Calculated properties

When monoclinic ordered Si0.5Ge0.5 [Pm] (uniaxial [001] strain of -3%) is calculated with Tersoff (force field) (remark: without LO-TO splitting), the highest phonon wavenumber at q = 0 (without LO–TO splitting) is 513 1/cm. In experiments on Si0.5Ge0.5 (diamond-type random alloy, Fd-3m), the highest zone-centre phonon is 490 cm⁻¹ (film, 300 K, Raman scattering).
When NiPd [Pm-3m] is calculated with MACE-MPA-0 (machine-learned potential) (remark: without LO-TO splitting), the highest phonon wavenumber at q = 0 (without LO–TO splitting) is 197 1/cm.
When monoclinic KScHf2O6 [C2/m] is calculated with MACE-MPA-0 (machine-learned potential) (remark: without LO-TO splitting), the highest phonon wavenumber at q = 0 (without LO–TO splitting) is 744 1/cm.
We ran PBEsol on RbLaS2 [R-3m] (+1.6% uniaxial strain along [0001], other dimensions held) (remark: without LO-TO splitting) and found that its highest phonon wavenumber at q = 0 (without LO–TO splitting) is 236 1/cm.
We ran Stillinger-Weber (force field) on rhombohedral ordered Zn0.5Hg0.5Te [R3m] (remark: without LO-TO splitting) and found that its highest phonon wavenumber at q = 0 (without LO–TO splitting) is 266 1/cm.
We ran RPBE+D4 on wurtzite AlN [P63mc] (+3.6% shear strain between [0001] and [1-100]) (remark: without LO-TO splitting) and found that its highest phonon wavenumber at q = 0 (without LO–TO splitting) is 735 1/cm. Experiment gives AlN (F-43m) a highest zone-centre phonon of 646 cm⁻¹ (film, infrared spectroscopic ellipsometry).
When hexagonal hafnium(III) nitride (HfN) [P63/mmc] (uniaxial [0001] strain of +2.4%) is calculated with PBE (remark: without LO-TO splitting), the highest phonon wavenumber at q = 0 (without LO–TO splitting) is 602 1/cm.
When α-cristobalite SiO2 [P41212] (+2% biaxial strain in the (100) plane) is calculated with PBEsol (remark: without LO-TO splitting), the highest phonon wavenumber at q = 0 (without LO–TO splitting) is 1203 1/cm. In experiments on unstrained SiO2 (P41212), the highest zone-centre phonon is 1196 cm⁻¹ (powder, infrared spectroscopy).
We ran LDA on cubic Ag4In7Sn [P-43m] (remark: without LO-TO splitting) and found that its highest phonon wavenumber at q = 0 (without LO–TO splitting) is 168 1/cm.
We ran LDA on orthorhombic In3Sn [Cmmm] (remark: without LO-TO splitting) and found that its highest phonon wavenumber at q = 0 (without LO–TO splitting) is 118 1/cm.
When rhombohedral HgIn [R-3m] (+2.4% biaxial (0001) strain at constant perpendicular cell length) is calculated with r2SCAN (remark: doubtful: the k-mesh, or the interpolation on it, may be too coarse; without LO-TO splitting), the highest phonon wavenumber at q = 0 (without LO–TO splitting) is 110 1/cm.
We ran PBEsol on NaTl-type lithium aluminide (remark: without LO-TO splitting) and found that its highest phonon wavenumber at q = 0 (without LO–TO splitting) is 370 1/cm.